{"compound": "Bi2Se2Te", "space_group": "Immm", "method": "HSE12", "calculated band gap [eV]": 1.04, "measured": "Bi2Se2Te (alloy, R-3m): band gap = 0.25 eV (ARPES at 10-80 K)"}